## YRh2 (10-12) surface (P6_3/mmc)
r2SCAN+rVV10 results
E_surf: 2.0 J/m²

## Na2MgGeO4 (Pc)
r²SCAN results
atomic volume: 13 Å³/atom

## BiGaSe3 (Ama2)
r2SCAN+D4 results
atomic volume: 29 Å³/atom

## N6SO2 (C2/c)
HSE results
calculated direct band gap: 4.96 eV

## CdTiO3 (Pna21)
HSE results
calculated VBM–CBM gap: 4.0 eV
measured: CdTiO3 (phase not stated): band gap 2.8 eV

## FeCoP (Pnma)
r²SCAN results
atomic volume: 11 Å³/atom

## NaCuO2 (C2/m)
HSEsol results
atomic volume: 11 Å³/atom
measured: volume 11.45 Å³/atom (diffraction)

## YInTe3 (Cmc21), (010) surface
r2SCAN+rVV10 results
ionization potential: 5.7 eV

## SrZn4O5 (P63mc)
a fit to the RPA's screening (on r2SCAN's bands) results
inverse screening radius: 1.34 Å⁻¹

## CaCuGe3 (P2/m)
r²SCAN results
ΔH_f: -0.3 eV/atom

## Bi2Ga4O9 (Pbam)
HSE results
ΔH_f: -1.7 eV/atom

## rhombohedral Zn2GeO4
HSE results
calculated direct band gap: 4.05 eV
ρ: 4.72 g cm⁻³
energy relative to competing phases: -47 meV atom⁻¹
measured: band gap 4.68 eV, density 4.82 g/cm³ (hexagonal)

## IrGa15Si8Te8 (C2)
r2SCAN+rVV10 results
shear modulus μ: 30 GPa
Young's modulus E: 77 GPa

## Mg2Ga2Se4S (P-3m1)
HSE06+D3 results
net spin moment: 0.0 μB per atom

## Nb5N6 (P63/mcm), dilute Sn solute
r²SCAN results
solution energy of Sn: 2.53 eV
Sn dissolution enthalpy under solute-saturated conditions: 2.53 eV
change in supercell volume due to one Sn atom: 3.2 Å3

## ErZr2Fe9 (10-17) surface (R-3m)
r²SCAN results
E_surf: 2.3 J/m²